Calculated properties

Crystal  Space group  Case  Method  Remark  Result  measured
Mn2TeO6  P42/mnm  -3% uniaxial strain parallel to [110]  MACE-MPA-0 (machine-learned potential)  -  volume 11.4 Å³/atom  -
CuSnF6  P-1  -  PBEsol  -  largest spin moment on one atom 0.741 μB  -
CuPt-ordered InGaAs2  -  +1% biaxial strain parallel to (0001)  PBE  -  lattice constant a 4.263 Å; lattice constant c 20.63 Å; density 5.130 g/cm³; mean distance to the nearest neighbour 2.547 Å; shortest distance from Ga to its first shell of neighbours 2.485 Å; longest distance from Ga to its first shell of neighbours 2.576 Å  -
zinc-blende AlP  F-43m  -  PBE  -  bulk modulus 83 GPa  bulk modulus 95 GPa
α-Ti  P63/mmc  +1.6% biaxial strain parallel to (0001)  PET-MAD-S 1.6 (machine-learned potential)  -  energy relative to the unstrained cell 5.699 meV/atom; mean in-plane stress, positive in tension 3.244 GPa  -
Sr2TiSnO6  P4/mmm  -  HSE06  -  computed band gap 3.44 eV  -
Pb2SnTiO6  P21/c  -  SevenNet-0+D3(BJ) (machine-learned potential)  -  formation energy -1.97 eV/atom  -
Li2AuAlN2  Pmn21  -  PBE  -  formation energy -0.41 eV/atom  -
Sc2InN3  P-3m1  -  PET-MAD-S 1.6 (machine-learned potential)  -  formation energy -1.46 eV/atom  -
Ti3V3GeSi2  P-62m  -  PBE  -  net magnetic moment 0.18 μB/atom  -
Hf2ZrTi2N5  Cm  -1.2% biaxial strain parallel to (010)  PBE  -  computed band gap 0.00 eV  -
CSi2O6  C2  -  PBEsol  -  hole mass (harmonic mean over directions) 2.688 m_e  -
V3Ni  Pm-3n  -  RPBE  -  density of states within about 0.2 eV of the Fermi level 1.400 states/eV per atom  -
PdNiGe2  Pmn21  -  PBEsol  -  lattice constant a 3.484 Å; lattice constant b 5.578 Å; lattice constant c 5.992 Å; density 8.852 g/cm³; mean distance to the nearest neighbour 2.406 Å; shortest distance from Ge to its first shell of neighbours 2.400 Å  -
Ge2Bi2Te5  Cm  +1% biaxial strain parallel to (100)  PBEsol  -  energy relative to the unstrained cell 1.892 meV/atom; mean in-plane stress, positive in tension 0.907 GPa  -
ThAu  Cmcm  -  r2SCAN  -  formation energy -0.68 eV/atom  -
AuOH  Fddd  -  MACE-MPA-0 (machine-learned potential)  -  volume 11.5 Å³/atom  -
TaF5  I4/m  -  PET-OMat-S+D3(BJ) (machine-learned potential)  -  shear modulus (Hill average) 18.31 GPa; Young's modulus (Hill average) 43.84 GPa; elastic constant C11 18.40 GPa; elastic constant C12 7.35 GPa; elastic constant C13 3.77 GPa; elastic constant C33 255.4 GPa  -
Na2CrV3O8  P1  -  r2SCAN  -  net magnetic moment 0.00 μB/atom  -
CdMg3SeTe3  P4/mmm  -  PBEsol  -  density 5.387 g/cm³; mean distance to the nearest neighbour 2.916 Å; lattice constant a 5.832 Å; lattice constant c 5.865 Å; mean distance from the Mg site to its 6 nearest neighbours 2.921 Å  -
LaYAl2O6  I-42m  +3% biaxial strain parallel to (001)  HSE06@PBE  -  computed smallest direct gap 5.673 eV  -
Pb2RuHfO6  I4/m  -  PBEsol  -  density 10.20 g/cm³; mean distance to the nearest neighbour 2.117 Å; lattice constant a 5.644 Å; lattice constant c 8.071 Å; mean distance from the Hf site to its 6 nearest neighbours 2.059 Å  -
ScIn2GaO6  R3  -  vdW-DF-cx  doubtful: it includes the strain energy of another functional's geometry  formation energy -2.28 eV/atom  -
CuCo3  P4/mmm  -  EAM (force field)  -  bulk modulus 158 GPa  -
layered α-LiAlO2  -  +2.4% biaxial strain parallel to (0001)  SevenNet-l3i5 (machine-learned potential)  -  energy relative to the unstrained cell 12.82 meV/atom; mean in-plane stress, positive in tension 9.868 GPa  -
CrHfC2  R-3m  -  PBE  doubtful  density of states within about 0.2 eV of the Fermi level 0.558 states/eV per atom; mean Fermi velocity 2.405 10⁵ m/s  -
BaSrTi2O6  P4/mmm  -1.2% uniaxial strain parallel to [100]  RPBE  -  volume 12.8 Å³/atom  -
Zn3P2  Pn-3m  external pressure of 4 GPa  PET-OMat-S (machine-learned potential)  -  volume 17.8 Å³/atom  Zn3P2 (P42/nmc) at ambient pressure: volume 18.59 Å³/atom (diffraction)
Mn2CrCo  Pmm2  -  PBE  -  density 8.512 g/cm³; mean distance to the nearest neighbour 2.462 Å; lattice constant a 2.475 Å; lattice constant b 4.015 Å; lattice constant c 4.335 Å; mean distance from the Cr site to its 12 nearest neighbours 2.479 Å  -
rock-salt ScBi  -  -  RPBE  -  bulk modulus 53 GPa  -
SnGeSeTe  -  sheet, -0.8% uniaxial strain in its plane, at right angles to a shortest lattice vector  LDA  doubtful  ionization energy 4.18 eV  -
CdCoTe2  P-4m2  in the unit cell of CdMnTe2  PBE  -  largest spin moment on one atom 2.070 μB  -